First-principles data

formula  space group  system  theory  remark  result  experiment
CdMnS2  Cm  +0.5% biaxial strain in the (100) plane  DFT-LDA  -  conduction-band effective mass 1.23 mₑ  -
palmierite-type Sr3V2O8  -  -1.5% biaxial strain in the (0001) plane  DFT (r2SCAN)  -  E_strain 3.176 meV atom⁻¹; ⟨σ∥⟩ (tension positive) -2.203 GPa  -
BaTiSe3  P3m1  +1.5% shear strain between [0001] and [11-20]  GW (G₀W₀@PBEsol)  -  calculated electronic band gap 1.1 eV  unstrained BaTiSe3 (P31c): band gap = 0.2 eV (lowest absorption edge in polarised infrared transmission)
Ru4NiAl5  C2/m  -1.5% uniaxial strain along [010]  DFT (r2SCAN)  -  DOS near EF (about ±0.2 eV) 0.436 states/eV per atom; E_strain 2.925 meV atom⁻¹; σ_uniaxial (tensile > 0) -4.813 GPa  -
Ni5PtCu10  Cmmm  -  MACE-MPA-0 (machine-learned potential)  -  compression modulus 152 GPa  -
ScZrP2  R-3m  +1.2% uniaxial strain along [0001]  DFT (r2SCAN)  -  length of lattice vector a 3.728 Å; lattice parameter c 18.64 Å; calculated density 4.398 g/cc; average nearest-neighbour interatomic distance 2.654 Å; minimum first-shell distance around P 2.653 Å; distance from P to its farthest first-shell neighbor 2.657 Å  -
Rb2GeCl4  C2/m  -  DFT (PBEsol)  doubtful  conduction-band effective mass 0.76 mₑ  -
Zr3O  R-3c  -  SevenNet-0 (machine-learned potential)  -  atomic volume 18 Å^3/atom  volume = 17.83 Å³/atom (diffraction)
AuAlTi2O6  P4/mmm  at 12 GPa  DFT (r2SCAN)  -  atomic volume 10 Å^3/atom  -
ordered Al0.625Ga0.375N  C222  +1.5% uniaxial strain along [100]  hybrid DFT (HSE06)  -  distance from Ga to its farthest first-shell neighbor 2.101 Å; average lateral strain -0.260 %  -
CaTl2Se2O8  R-3m  on the lattice of SrTl2Se2O8  DFT (r2SCAN)  -  conduction-band effective mass 0.73 mₑ  -
ZrMnGaC  P-6m2  -  DFT (r2SCAN)  doubtful: it includes the strain energy of another functional's geometry  E_form -0.4 eV atom⁻¹  -
MnIrNiAl  Pmmm  -  DFT-LDA  -  atomic volume 12 Å^3/atom  -
Au2PdSn4  R-3m  -  PET-OMAD-S (machine-learned potential)  -  compression modulus 83 GPa  -
NbPt4Se8Te2  P3m1  at 1 GPa  DFT-LDA  -  DOS near EF (about ±0.4 eV) 0.369 states/eV per atom  -
SnSi6C3Ge4  R3m  -  PET-MAD-S 1.6 (machine-learned potential)  without LO-TO splitting  ω_max(Γ) 815 cm-1  -
KCdCl2Br  P4/mmm  -  BLYP  -  atomic volume 33 Å^3/atom  -
Pd5Ni4  C2/m  -  DFT (PBEsol)  -  DOS near EF (about ±0.2 eV) 1.605 states/eV per atom; max. atomic spin moment ms 0.798 μ_B  -
MgCu2TiTe4  I-42m  -  DFT (PBEsol)  -  calculated electronic band gap 0.5 eV  -
NaYSSe  R3m  -  DFT (PBEsol)  -  aggregate shear-wave velocity VS 2.715 km s⁻¹; elastic-constant Debye temperature TD 312.9 K  -
LaYAl2  Amm2  -  hybrid DFT (HSE06)  doubtful: it includes the strain energy of another functional's geometry  ΔE (vs. P4/mmm phase) 35.36 meV atom⁻¹  -
Li2CuPS4  I-42m  -  PBEsol0  -  calculated electronic band gap 3.6 eV  -
Mg2Pt9Ir  P4/mmm  -  hybrid DFT (HSE06)  doubtful  shear modulus (VRH average) 87.64 GPa; Young's modulus E in the Hill approximation 231.7 GPa; elastic stiffness constant C11 288.1 GPa; elastic stiffness constant C12 180.2 GPa; elastic stiffness constant C13 180.4 GPa; elastic stiffness constant C33 290.9 GPa  -
Zr6AuSn  Pm-3  -  DFT (PBEsol)  -  ν (Hill average) 0.271; longitudinal wave speed cL in a polycrystal 4.920 km s⁻¹; aggregate shear-wave velocity VS 2.758 km s⁻¹; elastic-constant Debye temperature TD 332.4 K  -